As1 Ge1 V6 in Pm-3 by DFT (PBEsol) -> theoretical density 7.301 g/cm3, average nearest-neighbor distance 2.387 Å, lattice parameter along the a axis 4.689 Å, average As-site bond length (12 nearest neighbors) 2.613 Å
Ag2 Ge1 Mg1 S4 in I-42m by HSE06 hybrid DFT -> theoretical density 4.050 g/cm3, average nearest-neighbor distance 2.344 Å, lattice parameter along the a axis 5.538 Å, c 11.79 Å, average S-site bond length (4 nearest neighbors) 2.457 Å
Ti3MoRu2 in Cmmm by r2SCAN meta-GGA -> theoretical density 8.262 g/cm3, average nearest-neighbor distance 2.654 Å, lattice parameter along the a axis 4.379 Å, cell length b 13.23 Å, c 3.065 Å, mean radius of the first coordination shell around the titanium site 2.765 Å
MgSO<sub>4</sub> (magnesium sulphate) in Cmcm by r2SCAN meta-GGA -> theoretical density 2.875 g/cm3, average nearest-neighbor distance 1.563 Å, lattice parameter along the a axis 6.420 Å, cell length b 7.089 Å, c 6.109 Å, average Mg-site bond length (8 nearest neighbors) 2.326 Å [expt.: density = 2.96 g/cm³ (orthorhombic), a = 5.175, b = 7.876, c = 6.495 Å (300 K, neutron powder diffraction, on the paper's own axes)]
As1 Ga1 S1 Se3 in P1 by r2SCAN meta-GGA -> theoretical density 4.228 g/cm3, average nearest-neighbor distance 2.283 Å, lattice parameter along the a axis 5.806 Å, cell length b 5.901 Å, c 6.248 Å, average As-site bond length (4 nearest neighbors) 2.302 Å
As1 Pt1 Y1 in P6<sub>3</sub>mc by r2SCAN meta-GGA -> theoretical density 9.811 g/cm3, average nearest-neighbor distance 2.666 Å, lattice parameter along the a axis 4.267 Å, c 7.706 Å, average Pt-site bond length (3 nearest neighbors) 2.475 Å
Cu1 Pt1 W1 Zn1 in F-43m by r2SCAN meta-GGA -> theoretical density 14.81 g/cm3, average nearest-neighbor distance 2.644 Å, lattice parameter along the a axis 6.107 Å, average W-site bond length (8 nearest neighbors) 2.644 Å
ordered CdS<sub>0.5</sub>Se<sub>0.5</sub> in Pmm2 by r2SCAN meta-GGA -> theoretical density 5.151 g/cm3, average nearest-neighbor distance 2.587 Å, lattice parameter along the a axis 4.249 Å, cell length b 4.249 Å, c 17.99 Å, average Cd-site bond length (4 nearest neighbors) 2.601 Å
WPtAl in P4/nmm by r2SCAN meta-GGA -> theoretical density 14.79 g/cm3, average nearest-neighbor distance 2.723 Å, lattice parameter along the a axis 2.750 Å, c 12.06 Å, average Al-site bond length (12 nearest neighbors) 2.772 Å
Cu1 Si3 Sr1 in I4mm by r2SCAN meta-GGA -> theoretical density 4.363 g/cm3, average nearest-neighbor distance 2.587 Å, lattice parameter along the a axis 4.265 Å, c 9.853 Å, mean radius of the first coordination shell around the silicon site 2.479 Å
As1 La2 Pt2 Sb1 in C2/m by r2SCAN meta-GGA -> theoretical density 9.951 g/cm3, average nearest-neighbor distance 2.771 Å, lattice parameter along the a axis 18.32 Å, cell length b 4.458 Å, c 7.801 Å, lattice angle β of the conventional cell 115.1 °
Bi<sub>2</sub>O<sub>2</sub>S (bismuth oxysulfide) in P-3m1 by r2SCAN meta-GGA -> theoretical density 8.661 g/cm3, average nearest-neighbor distance 2.451 Å, lattice parameter along the a axis 3.963 Å, c 6.795 Å, average Bi-site bond length (4 nearest neighbors) 2.372 Å
LaIrCo2 in C2/m by r2SCAN meta-GGA -> theoretical density 9.736 g/cm3, average nearest-neighbor distance 2.537 Å, lattice parameter along the a axis 7.302 Å, cell length b 4.216 Å, c 5.539 Å, lattice angle β of the conventional cell 116.1 °
Cu1 Sc3 Si2 Zn3 in P-62m by r2SCAN meta-GGA -> theoretical density 5.149 g/cm3, average nearest-neighbor distance 2.580 Å, lattice parameter along the a axis 6.439 Å, c 4.048 Å, average Cu-site bond length (9 nearest neighbors) 2.602 Å
Au1 Rh3 Ta2 in Pm by r2SCAN meta-GGA -> theoretical density 15.41 g/cm3, average nearest-neighbor distance 2.661 Å, avg. distance from Rh to its 12 NNs 2.786 Å, avg. distance from Au to its 12 NNs 2.839 Å
Ga<sub>2</sub>Te<sub>3</sub> (digallium tritelluride) in I4<sub>1</sub>md by r2SCAN meta-GGA -> theoretical density 4.850 g/cm3, average nearest-neighbor distance 2.603 Å, lattice parameter along the a axis 7.748 Å, c 11.91 Å, average Ga-site bond length (4 nearest neighbors) 2.645 Å [expt.: Ga2Te3 (zinc blende, F-43m): density = 5.57 g/cm³]